Experiment gives InCuCd2Se4 (alloy, F-43m) a band gap of 1.05 eV. We ran SG4 on InCuCd2Se4 (space group Cm) and found that its theoretical band gap Eg is 0.00 eV. When NbCsNa2O4 (space group I-42m) is calculated with r2SCAN+D3(BJ), the heat of formation is -2.40 eV/atom. When Cu2YLa (space group P4/mmm) is calculated with PET-OMat-S (machine-learned potential), the volume is 22.6 Å³ per atom. When MgLuNO (space group P4/mmm) (on the lattice of LuFeNO) is calculated with HSE06, the theoretical direct gap Eg,dir is 2.252 eV. When MgSrS2O8 (space group P-3m1) is calculated with MACE-MPA-0 (machine-learned potential), the softest optical mode frequency at q = 0 (negative if unstable) is -69.82 cm^-1. We ran OFR2 on GaTa2C MAX phase (space group P63/mmc) (+2.4% uniaxial strain along [1-100]) and found that its N(E) within ~0.2 eV of EF is 0.407 states/eV per atom. We ran r2SCAN+SOC on AuW (space group Cmme) and found that its N(E) within ~0.2 eV of EF is 0.516 states/eV per atom and its average band velocity magnitude at EF is 5.102 10⁵ m/s. When BaCaMg (space group Imma) is calculated with AM05, the theoretical band gap Eg is 0.00 eV.